## rhombohedral KBa7Hf8N16 in R-3m, No. 166
DFT (r2SCAN) results
bulk modulus: 150 GPa

## orthorhombic strontium sulfate in Cmcm, No. 63, ion: Mn2+
a hybrid's calculation of manganese's light (HSE06 ΔSCF on r2SCAN+U's structure, scaled to measurement) results
energy of Mn²⁺'s emission: 2.55 eV

## orthorhombic Ta3AlC in Cmcm, No. 63, (131)-oriented surface
DFT (r2SCAN) results
surface energy: 2.75 J/m2

## CaNi3O7 in R-3
r2SCAN+U+rVV10 results
formation energy: -1.19 eV/atom

## tetragonal SrTa19Ru10 in P4/mmm, No. 123
DFT (r2SCAN) results
remark: the magnetic order is undecided
largest atomic moment: 0.17 μB
magnetisation: 0.02 T
size of the spin polarisation at Fermi level: 15 %
lead of parallel spins over the best other order: 0.0 meV per magnetic atom

## triclinic CaMg15Ge16AsN31 in P1, No. 1, treated as non-magnetic
DFT (r2SCAN) results
density: 4.44 g/cm³
cohesive energy: 4.44 eV/atom

## monoclinic Cu3MoAsSe3 in Cm, No. 8
DFT (r2SCAN) results
bulk modulus: 44 GPa

## tetragonal Ca2CdSnTe4 in P4/mmm, No. 123
hybrid DFT (HSE06) results
theoretical band gap: 0.00 eV

## orthorhombic PtCu2 in Pmmm, No. 47
DFT (r2SCAN) results
theoretical band gap: 0.00 eV

## monoclinic ZnUZr22O24N16 in Pm, No. 6
r2SCANh results
volume: 14.3 Å³/atom

## LiBe2GaSe4 in I-4
DFT (r2SCAN) results
formation energy: -0.97 eV/atom

## trigonal PbTiI6 in P-3m1, No. 164
r2SCAN+rVV10 results
volume: 44.4 Å³/atom

## chalcopyrite ZnSiAs2 in I-42d, (110) surface
the study of adsorption in HSE06 (starting from r2SCAN's structures) results
adsorption energy of O by HSE06: 0.34 eV
adsorption energy of S by HSE06: -0.14 eV
adsorption energy of O less that of S by HSE06: 0.48 eV

## tetragonal CaPd5Zn2 in I4/mmm, No. 139
DFT (r2SCAN) results
formation energy: -0.60 eV/atom

## hexagonal Ca12Sb3(BO3)4As in P63/mmc, No. 194
hybrid DFT (HSE06) results
theoretical band gap: 2.94 eV

## LaBN2 in R-3c, (0001) surface
DFT (r2SCAN) results
surface energy: 1.24 J/m2